Computed values

When the (011̄2) surface plane of NiSb₂Ti (#164) (spin-unpolarized) is calculated with PBEsol, the E_surf is 1.2 J/m².
When the (100) surface plane of Ga₂O₇Ti₂ (#12) is calculated with r²SCAN, the E_surf is 0.8 J/m².
We ran r2SCAN+rVV10, from the optical spectrum on NaCl-type neodymium monotelluride and found that its free-carrier plasma frequency ωp is 5.82 eV.
When Ge₄MgSe₅ (#160) is calculated with r2SCAN+rVV10, the atomic volume is 22 Å^3/atom.
We ran r²SCAN on As₇Cd₄CeLiSr₄ (#160) and found that its bulk modulus B is 52 GPa.
We ran isotropic Eliashberg theory in r2SCAN on C₃Tc₂Zr₂ (#12) (spin-orbit: if heavy) and found that its isotropic Eliashberg Tc (r2SCAN, SOC-corrected where applicable) is 0.0 K.
We ran r2SCAN+rVV10 on Ni2TaAl (Fm-3m) and found that its net spin moment is 0.0 μB/atom.
When SrCaCo2N2 (Pmmm) (temperature: 300) is calculated with r²SCAN (remark: without scattering by spins), the highest principal lattice thermal conductivity (LTC) at room temperature from an r2SCAN phonon BTE calculation is 67.33 W m-1 K-1, the average lattice thermal conductivity κL at room temperature without isotope scattering (Boltzmann transport equation, r2SCAN) is 30.37 W m-1 K-1, the lattice thermal conductivity along the a axis at room temperature from the Boltzmann transport equation with r2SCAN is 10.05 W m-1 K-1, the lattice contribution to the thermal conductivity along b at room temperature (Boltzmann transport, r2SCAN meta-GGA) is 12.03 W m-1 K-1 and the lattice thermal conductivity κL in the c direction at room temperature from the phonon BTE with the r2SCAN functional is 67.33 W m-1 K-1.
When Ca₃CdO (#221) (spin-orbit: if heavy) is calculated with linear response in r2SCAN, the EPC constant λ (r2SCAN, SOC-corrected where applicable) is 0.27.
We ran r2SCAN0 on SrSiO3 (Pm-3m) and found that its atomic volume is 10 Å^3/atom. In the lab, SrSiO3 (C2/c) shows a volume of 14.87 Å³/atom (293 K, diffraction).
When AgLiSb (#216) is calculated with r²SCAN, the formation energy is -0.3 eV/atom.
When N₉Sn₃VZn₅ (#4) is calculated with r²SCAN, the bulk modulus B is 156 GPa.
We ran r2SCANh on NiPtS2 (Pmna) and found that its calculated band gap Eg is 1.2 eV.
We ran HSE06 on HfO₃Sn (#160) and found that its formation energy is -2.5 eV/atom.
We ran HSE06 on As₂Ba₂Cd (#6) and found that its calculated band gap Eg is 0.7 eV.
We ran Boltzmann equation in PET-MAD, on a structure that the potential relaxed and DFT didn't on Al₄Ba₄NaO₁₅Y₃ (#186) (temperature: 300) and found that its coherence fraction κC/κL at room temperature (MLIP, BTE) is 27.35 %, its Γ_4ph/Γ_total of heat-carrying modes (300 K, BTE, ML potential) is 4.3 %, its κ-weighted median phonon MFP (MLIP, BTE, 300 K) is 24.9 nm, its lattice thermal conductivity along the a axis at room temperature from the Boltzmann transport equation with a machine learning interatomic potential is 1.79 W m-1 K-1, its lattice thermal conductivity along the b axis at room temperature from the Boltzmann transport equation with a machine-learning potential is 1.79 W m-1 K-1 and its lattice thermal conductivity along the c axis at room temperature (BTE, MLIP) is 2.37 W m-1 K-1.